* lithium titanium sulfide (LiTi3S6) (P-3m1, No. 164): GFN1-xTB (tight binding) (remark: doubtful: it relaxed to a cell whose proportions differ from the given one's by over 8%) computed bandgap energy 0.00 eV
* Ti2CN (R-3m), +1.5% biaxial strain in the (0001) plane: DFT-PBEsol computed bandgap energy 0.00 eV
* Mg3SeTe2 (P3m1, No. 156): HSE06@PBE computed bandgap energy 2.67 eV
* lead hafnium titanium oxide (Pb2HfTiO6) (P4/mmm, No. 123), P = 9 GPa: DFT-PBEsol computed bandgap energy 1.59 eV
* WMoS2Se2 (P-6m2), -3.6% biaxial strain in the (0001) plane, other dimensions held: DFT-r2SCAN computed bandgap energy 1.03 eV; vs experiment: WMoS2Se2 (alloy, P63/mmc): optical gap = 1.74 eV (nanostructure, UV-Vis absorbance)
* indium gallium aluminum arsenide (InGaAlAs3) (Cm, No. 8), uniaxially strained by -0.5% along [001]: HSE06@PBE computed bandgap energy 1.31 eV
* ordered Ga0.5Al0.5As (Cm, No. 8): DFT (LDA) computed bandgap energy 0.97 eV
* InGaSbAs (Cm): r2SCAN+D3(BJ) computed bandgap energy 0.19 eV